{"formula": "perovskite lanthanum indium oxide", "case": "biaxial ε∥ = -1%, (001) plane", "xc": "DFT (PBE)", "volume [Å³ per atom]": 14, "expt.": "unstrained LaInO3 (Pnma): volume 13.97 Å³/atom (295 K, diffraction)"}
{"formula": "CdZnO2", "sg": "P4/mmm", "case": "at 6 GPa", "xc": "rev-vdW-DF2", "volume [Å³ per atom]": 12}